First-principles data

According to HSEsol, LuScSi2 (space group Amm2, No. 38) has an atomic volume of 19 Å³ per atom.
At the MACE-MPA-0 (machine-learned potential) level, Ir7RhNi2 (space group P3m1, No. 156) (uniaxial strain ε = +1.5% along [0001]) shows a strain energy of 3.192 meV per atom and a longitudinal stress in uniaxial tension (+) or compression (−) of 4.921 GPa.
At the DFT-PBEsol level, BiNbO4 (space group Cmc21) (+2% uniaxial strain along [100]) shows an atomic volume of 14 Å³ per atom. In the lab, unstrained BiNbO4 (P-1) shows a volume of 13.55 Å³/atom (diffraction).
According to MVS, Hf2Sn3S2Se8 (space group P3m1, No. 156) (under biaxial strain of +3% in the (0001) plane) has a calculated electronic band gap of 1.3 eV.
At the rev-vdW-DF2 level, CuBi (space group Pmma) shows a lattice constant a of 5.165 Å, a cell length b of 4.211 Å, a unit-cell edge length c of 7.945 Å, a calculated density of 10.48 g/cm³ and an average nearest-neighbor distance ⟨dNN⟩ of 2.661 Å. Experiment gives it a = 5.189, b = 4.231, c = 7.867 Å (orthorhombic, Co2InTb type, 100 K, Pmma setting, synchrotron powder XRD, on the paper's own axes).
According to OFR2, Mg2Hg2ZnTe5 (space group I-4m2) has an effective mass of electrons of 0.09 m_e.
According to MACE-MPA-0 (machine-learned potential), In7P4Sb3 (space group R3m, No. 160) (remark: without LO-TO splitting) has a highest optical phonon frequency at Γ of 316 cm⁻¹.
At the DFT-r2SCAN level, NbWRu2Ni4Si10 (space group C2, No. 5) shows a density of states within about 0.4 eV of the Fermi energy of 0.247 states/eV per atom.
According to r2SCAN+rVV10, Tl2FeFCl3 (space group Immm, No. 71) (remark: not the ground state; doubtful: it includes the strain energy of another functional's geometry) has a ΔHf of -1.5 eV atom⁻¹.
At the PET-OMat-S (machine-learned potential) level, Ta2Cu3 (space group I4/mmm, No. 139) (remark: without LO-TO splitting) shows a highest optical phonon frequency at Γ of 213 cm⁻¹.
According to rev-vdW-DF2, Pb3SnS4 (space group Pmm2, No. 25) (uniaxial strain ε = -1.2% along [010]) has a d_max from Sn to its first coordination shell of 3.235 Å and an average Poisson strain of 0.354 %.
At the DFT-PBEsol level, NiAg (space group Pmma, No. 51) (ferromagnetic order) shows a lattice constant a of 4.362 Å, a cell length b of 2.680 Å, a unit-cell edge length c of 4.619 Å, a calculated density of 10.24 g/cm³ and an average nearest-neighbor distance ⟨dNN⟩ of 2.597 Å.
At the DFT-r2SCAN level, SiW2AlC2 (space group P63/mmc, No. 194) shows a ΔHf of 0.2 eV atom⁻¹.
According to DFT-r2SCAN, InAlS2 (space group C2/c) (remark: doubtful) has an orientationally averaged effective hole mass (harmonic average) of 0.311 m_e.
According to DFT-PBEsol, Fe3Pd3Pt2Ni2 (space group Pm, No. 6) (at the lattice parameters of Fe3Co3Pt2Ni2) has a calculated electronic band gap of 0.0 eV.
At the DFT-PBEsol level, Y3Ni2Zn3 (space group P-62m, No. 189) shows a density of states within about 0.2 eV of the Fermi energy of 0.632 states/eV per atom.
At the DFT-HSE06 level, Pt6CoSi7 (space group P4/mmm, No. 123) shows an atomic volume of 14 Å³ per atom.
At the r2SCAN+rVV10 level, SnPt2MoTe8 (space group P2/m, No. 10) shows an atomic volume of 27 Å³ per atom.
According to r2SCAN+rVV10, WSn2S5Se (space group Cm) has a ΔHf of -0.5 eV atom⁻¹.
At the DFT-r2SCAN level, CaCuAs (space group P-6m2) shows a B0 of 70 GPa.
According to SevenNet-0 (machine-learned potential), Ba2AlSnP (space group P21/m, No. 11) has a ΔHf of -0.8 eV atom⁻¹.
According to vdW-DF-cx, B5AlP5As (space group P3m1) (-1.5% uniaxial strain along [11-20]) has a density of states within about 0.4 eV of the Fermi energy of 0.111 states/eV per atom.
At the DFT-PBEsol level, Am4AsP3 (space group Pm-3m) shows a lattice constant a of 5.679 Å, a calculated density of 10.34 g/cm³ and an average nearest-neighbor distance ⟨dNN⟩ of 2.840 Å.
At the M06-SX level, YCuO3 (space group R-3c, No. 167) shows a calculated electronic band gap of 0.0 eV.